C8H8O3 (Cc): theory against experiment

Volume: calculated: r2SCAN+rVV10 9.03 Å³/atom | expt.: 9.93 Å³/atom (298 K, diffraction)